Crystal	Symmetry	Case	Theory	V/N [Å³ per atom]	expt.
double perovskite MgBa$_2$TeO$_6$	-	-	CHGNet 0.3.0 (machine-learned potential)	14.0	-
chromium nitride	I4/mmm, #139	at a pressure of 2.5 GPa	GGA-PBE	8.8	CrN (Fm-3m) at ambient pressure: volume 8.92 Å³/atom (diffraction)